DFT results

[r2SCAN] ZnV2O6 (Pm): computed smallest direct band-gap energy E_g,dir = 2.85 eV [experimental value: ZnV2O6 (C2/m): smallest direct gap 2.6 eV (powder, diffuse reflectance)]
[PBEsol, Reuss's bound at 300 K] ε-Ag3Sn (Pmmn): PBEsol-calculated K_Reuss at room temperature = 91 GPa
[r2SCAN] Mg3Ir4Ge (Im-3m): magnetic moment = 0.00 μB/atom
[r2SCAN+rVV10] Ca7Hg5O6Br12 (Pm): magnetic moment = 0.00 μB/atom
[r2SCAN] Sc₂Fe₃Si₅ (P4/mnc, no. 128) (remark: the magnetic order is undecided): magnetic moment = 0.00 μB/atom
[r2SCAN] BaIn₄ (I4/mmm, no. 139): density = 6.54 g/cc, E_compound − E_competing phases = -53 meV/atom, E_coh = 2.84 eV/atom, density of states at the Fermi level = 0.19 per eV per atom
[r2SCAN] RbIO₃ (Cc, no. 9): ΔE_f = -0.95 eV/atom
[PBE] Bi₂CdS₄ (Fd3̄m, no. 227): volume per atom = 27.6 Å3/atom
[r2SCAN] CsZnInTe₃ (Pmn2₁, no. 31): computed smallest direct band-gap energy E_g,dir = 0.83 eV
[a relaxation time of 10 fs in r2SCAN with spin-orbit coupling] AgBiTe₂ (R3̄m, no. 166), temperature: 300, doping: 20: peak thermoelectric power factor (PF) for electrons at room temperature with a constant relaxation time of 10 fs = 19.3 μW/(cm K²), peak thermoelectric power factor (PF) for holes at room temperature with a constant relaxation time of 10 fs = 51.3 μW/(cm K²)
[r2SCAN, of the electrons alone, at long wavelengths] TlCuThTe₃ (Cmcm, no. 63): birefringence = 0.299, refractive index = 3.106
[HSE06] Li₃AgCr₂O₈ (P4̄, no. 81): computed smallest direct band-gap energy E_g,dir = 3.39 eV
[r2SCAN+rVV10] antifluorite K₂S: computed E_P at the smallest direct gap = 4.62 eV
[r2SCAN+rVV10] InGaS (P3̄m1, no. 164): magnetic moment = 0.00 μB/atom
[HSE06] Bi(CO3)F (Pnma): computed smallest direct band-gap energy E_g,dir = 5.16 eV, computed band gap including spin-orbit coupling = 3.89 eV, density = 4.83 g/cc, E_compound − E_competing phases = 5 meV/atom
[r2SCAN] Cs₂OsO₄ (Cmc2₁, no. 36): volume per atom = 24.3 Å3/atom